MACE-MPA-0 (machine-learned potential) gives SrRu2S4O2 in C2 (+2% biaxial strain in the (001) plane) (remark: doubtful: it relaxed to a cell whose proportions differ from the given one's by over 8%; without LO-TO splitting) a top zone-centre optical mode of 440 cm-1.
GGA-PBEsol predicts that Sr2Al3Sn in #166 has an in-plane ρλ product of 16.28 10⁻¹⁶ Ω m², a ρλ product along [001] of 14.50 10⁻¹⁶ Ω m², a Poisson's ratio (Hill) of 0.215, an isotropic aggregate VP of 4.754 km/s, a shear sound speed (polycrystalline) of 2.865 km/s and a Debye temperature (elastic) of 326.7 K.
In experiments on Au3Cu (Pm-3m), the volume is 15.58 Å³/atom (diffraction). MS2 gives Au3Cu in #221 a volume of 16 Å3/atom.
As measured, CdP2 (Pna21) has a volume of 23.07 Å³/atom (diffraction). HSE06 hybrid DFT gives α-cadmium diphosphide a volume of 23 Å3/atom.
r2SCAN+D3(BJ) predicts that PdNb2S4TeSe in #8 has an average DOS within approximately ±0.4 eV of the Fermi level of 0.163 states/eV per atom, a largest normal-mode wavenumber at the simulation cell's Brillouin-zone center of 376.9 cm-1 and a formation energy referenced to the C2/m phases of PdNb2S4Se2 and PdNb2S4Te2 of -0.595 meV per atom.
Experimentally, unstrained Cu2SnS3 (Cc) has a volume of 20.11 Å³/atom (diffraction). r2SCAN meta-GGA predicts that dicopper tin trisulfide in #44 (biaxially strained by +1% in the (001) plane) has a volume of 20 Å3/atom.
HSE06 hybrid DFT gives La2SH4 in #166 (in the unit cell of Ac2SH4) a calculated band gap of 2.8 eV.
r2SCAN meta-GGA predicts that KIBr2 in P63/mmc (remark: without LO-TO splitting) has a top zone-centre optical mode of 204 cm-1.
r2SCAN meta-GGA predicts that SrAl4S7 in #15 has a volume of 24 Å3/atom.
MACE-MPA-0 (machine-learned potential) gives Sr3CaHg2Ge2 in #115 an E_f of -0.6 eV/atom.
GGA-PBEsol predicts that Ba2SeS2 in #12 has a volume of 30 Å3/atom.
PET-OMAD-S+D3(BJ) (machine-learned potential) predicts that CaGa2S2Te2 in #5 has a Voigt–Reuss–Hill shear modulus of 13.98 GPa, a modulus of elasticity (Hill average) of 36.53 GPa, a Poisson's ratio (Hill) of 0.306, an isotropic aggregate VP of 3.342 km/s, a shear sound speed (polycrystalline) of 1.766 km/s and a Debye temperature (elastic) of 197.4 K.
PET-OMAD-S (machine-learned potential) gives PtSe in #160 (biaxially strained by +2% in the (0001) plane) a strain energy of 5.954 meV per atom and an average in-plane stress (tensile positive) of 2.459 GPa.
r2SCAN meta-GGA predicts that Ti3Ru in #71 (biaxially strained by -2% in the (001) plane) has a calculated band gap of 0.0 eV.
WC gives HfTiP in P-62m an average DOS within approximately ±0.2 eV of the Fermi level of 0.902 states/eV per atom.
PET-OMat-S (machine-learned potential) predicts that La2NiIr in #8 has a volume of 29 Å3/atom.
DFT-LDA gives InGa3As2SbP in #6 an E_f of -0.2 eV/atom.
vdW-DF2 predicts that CaMg2CdO4 in #65 (biaxially strained by -3% in the (001) plane) has a strain energy of 18.90 meV per atom and an average in-plane stress (tensile positive) of -8.228 GPa.
r2SCAN meta-GGA gives NaLiRaSnSe4 in #82 (uniaxially strained by +1.2% along [001]) (remark: without LO-TO splitting) a top zone-centre optical mode of 316 cm-1.
GGA-PBEsol predicts that BaPbHgO2Br2 in #8 has a low-frequency dielectric constant of 16.
r2SCAN+SOC gives ZnPt5 in #12 (remark: doubtful: it includes the strain energy of another functional's geometry) an E_f of -0.2 eV/atom.
optPBE-vdW predicts that MgPtCuGa in F-43m has an E_f of -0.5 eV/atom.
HISS gives TaRh2 in Cmcm (-1.2% biaxial strain in the (010) plane) a volume of 15 Å3/atom.
rVV10 predicts that MgLaPt in P4/nmm has a volume of 24 Å3/atom.